Calculated properties

compound	space group	case	measured	theory	remark	result
CdZn2S3	P3m1	neutral S vacancy (site 4 of 6), 36-atom cell, from the pure elements	-	GGA-PBE	-	ΔE_f 1.99 eV
α-arsenic telluride	-	2D sheet, 2 layers	bulk As2Te3 (monoclinic, C2/m): band gap 1.0 eV (0 K)	HSE06@PBE	-	theoretical band gap E_g 0.89 eV
FeMgF4	-	(100)-oriented slab, about 10 Å thick ({110} on the underlying tetragonal axes)	-	GGA-PBEsol	-	largest single-site spin moment (m_max) 3.461 μB
Ga2TeSe	P63mc	-	-	PET-OMat-S+D3(BJ) (machine-learned potential)	-	average volume per atom 27.2 Å³ per atom
AgLiTe(110) slab	#216	6.9 Å film	-	PBE+D3(BJ)	-	theoretical smallest direct gap 1.435 eV
AlGa4P4As(11-20) slab	#160	3.9 Å film	-	WC	-	ionisation energy 5.52 eV
MnPtSb	F-43m	-	ordered moment 4.02 μB (half-Heusler, for Mn, spin moment only, XMCD sum rules)	GGA-PBEsol	-	DOS within ~0.2 eV of E_F 0.310 states/eV per atom; average v_F 7.113 10⁵ m/s; spin polarization near the Fermi level 58.42 %; largest single-site spin moment (m_max) 4.093 μB
ordered Ga0.5Al0.5As(11-20) slab	#156	10.0 Å film	-	GGA-PBE	-	theoretical smallest direct gap 1.499 eV
rock-salt ScN	Fm-3m	(001) surface, 9.0 Å film	-	optB88-vdW	-	electron affinity χ 3.37 eV
NbSSe	P63mc	sheet, 4 layers	-	PBE+D3(BJ)	doubtful	E_vac − E_F 5.87 eV
NbZrC2	#166	neutral carbon-site vacancy (VC), 28-atom cell, from the pure elements	-	MACE-MPA-0 (machine-learned potential)	-	ΔE_f 0.61 eV
Al4GaAs4Sb(11-20) slab	#160	6.2 Å film	-	GGA-PBE	-	mean nearest-neighbor separation 2.493 Å; z_max − z_min of the slab's atomic positions 5.019 Å; min. internuclear distance 2.449 Å
InScSi2O7	#5	neutral silicon-site vacancy (VSi), 33-atom cell	-	GGA-PBEsol	-	total spin magnetic moment of the cell 4 μB; largest single-site spin moment (m_max) 0.779 μB
CuAl2	-	(110)-oriented slab, about 8 Å thick	-	GGA-PBEsol	-	E_vac − E_F 4.68 eV
calcium hexaboride (CaB6)	#221	(110) face, 5.8 Å film	bulk CaB6 (cubic hexaboride, Pm-3m): band gap 1.15 eV (single crystal, ARPES combined with RIXS and x-ray absorption)	GGA-PBEsol	-	theoretical band gap E_g 0.00 eV
RbLiO	P63/mmc	-	-	HSE	-	theoretical widest band gap in the vicinity of the Fermi level 4.090 eV; theoretical gap between the highest occupied and lowest unoccupied levels 4.090 eV
ordered Hf0.5Zr0.5S2	#164	antimony substituting for zirconium (SbZr), 1 in 4	-	PBE+D3(BJ)	-	substitution energy E_sub 4.63 eV
CdZnSeS	I212121	-	-	GGA-PBEsol	-	ρ 5.110 g/cc; mean nearest-neighbor separation 2.415 Å; lattice parameter a 5.692 Å; cell length b 5.701 Å; lattice parameter c 11.57 Å; average distance between S and its 4 nearest neighbours 2.431 Å
vanadium disulfide (VS2)	-	neutral sulfur-site vacancy (v_S) in a sheet, 36-atom cell	-	GGA-PBEsol	-	DOS within ~0.4 eV of E_F 0.544 states/eV per atom
PbMnO4	Cmmm	under -1.2% of biaxial strain in the (001) plane ({001} on the underlying tetragonal axes)	-	PBE0	-	theoretical widest band gap in the vicinity of the Fermi level 0.958 eV; theoretical gap between the highest occupied and lowest unoccupied levels 0.958 eV; largest single-site spin moment (m_max) 3.093 μB
matlockite-type BaFCl(100) slab	-	11.1 Å film	-	DFT-LDA	-	ionisation energy 6.36 eV
BeGeAs2	P3m1	-	-	PET-MAD-S 1.6 (machine-learned potential)	-	average volume per atom 20.1 Å³ per atom
GeSi2N4	#6	-	-	revPBE	-	average volume per atom 11.5 Å³ per atom
ZnSn3O4	#25	2D sheet, 1 layer	-	HSE06@PBE	-	theoretical smallest direct gap 3.481 eV
ordered Si0.125Ge0.875	#35	aluminum substituting for germanium (AlGe) (site 4 of 4), under -1% of biaxial strain in the (110) plane, 1 in 28	-	GGA-PBEsol	-	lattice parameter a 7.913 Å; cell length b 8.051 Å; lattice parameter c 5.595 Å; avg. dopant–NN distance (4 neighbors) 2.440 Å; relative change in volume per atom 0.248 %
TiWZr2Se8	#12	2D sheet, 2 layers	-	rev-vdW-DF2	-	mean nearest-neighbor separation 2.590 Å; separation of the outermost nuclei along the surface normal 9.449 Å; mean interlayer distance 6.147 Å
Zn2CuIrSc4	#166	zirconium substituting for scandium (ZrSc) (next to 1 Cu, 3 Ir and 4 Zn), 1 in 16	-	r2SCAN+SOC	doubtful: the average over energy may be far from the value at the Fermi level itself, and can even change the other way	DOS within ~0.4 eV of E_F 0.574 states/eV per atom
AgAu7	Fm-3m	neutral Au vacancy (next to 12 Au), 32-atom cell	-	r²SCAN	-	mean outward displacement of first-shell atoms from the defect site -0.063 Å; max. displacement of host atoms 0.063 Å
Mg4ZnO5	C2/m	F substituting for O (next to 4 Mg and 2 Zn), 6.67% F	-	GGA-PBEsol	-	lattice parameter a 10.03 Å; cell length b 3.008 Å; lattice parameter c 7.412 Å; avg. dopant–NN distance (6 neighbors) 2.242 Å; relative change in volume per atom 2.873 %
ordered W0.8Mo0.2N	#187	neutral tungsten-site vacancy (VW) (site 1 of 2), 40-atom cell	-	AM05	-	DOS within ~0.4 eV of E_F 0.401 states/eV per atom
2H-tantalum disulfide	-	2D sheet, 5 layers	TaS2 (P63/mmc): work function 5.6 eV	DFT-LDA	-	E_vac − E_F 6.20 eV
NiPtGeSi(010) slab	#11	5.3 Å film	-	GGA-PBEsol	-	E_vac − E_F 4.79 eV